Simulation summary

lithium aluminum oxide(001) surface (P4₁2₁2), 7.8 Å thick layer
functional: PBEsol+D3
valence band maximum below the vacuum level: 6.38 eV

WPb₂ (P6₂22)
functional: DFT (PBE)
cell length a: 5.572 Å
c-axis length: 7.632 Å
crystal density: 14.52 g cm⁻³
nearest-neighbor distance averaged over all atoms: 2.996 Å
minimum atomic pair distance r_min: 2.996 Å

wurtzite aluminum phosphide(101̄0) surface (P6₃mc), 16.7 Å thick layer
functional: r2SCAN meta-GGA
nearest-neighbor distance averaged over all atoms: 2.335 Å
slab thickness d between the centres of the outermost atoms: 14.84 Å
minimum atomic pair distance r_min: 2.241 Å

InAlO₃ (R3c)
functional: DFT (PBEsol)
atomic volume: 10.3 Å^3/atom

aluminum monoselenide (C2/m), 2D slab, 2L
functional: PBE0@PBE
calculated minimum direct band gap: 3.776 eV

In₆PAs₅ (C222), neutral As monovacancy (site 3 of 3), 24-atom simulation cell, with respect to the elemental phases
functional: PBE+D3
remark: doubtful: it includes the strain energy of another functional's geometry
E_f: 1.77 eV

SnSSe (P3m1), neutral S monovacancy (site 2 of 2), 24 atoms per supercell
functional: r2SCAN+D3(BJ)
calculated largest eigenvalue gap in the neighborhood of the Fermi level: 0.478 eV
calculated gap between the highest occupied and lowest unoccupied levels: 0.478 eV
expt.: SnSSe (alloy, P-3m1): band gap = 1.59 eV (nanostructure, diffuse reflectance)

ZnTiAs₂S₈ (C2), 2D slab, 1 ML
functional: rev-vdW-DF2
EA: 5.73 eV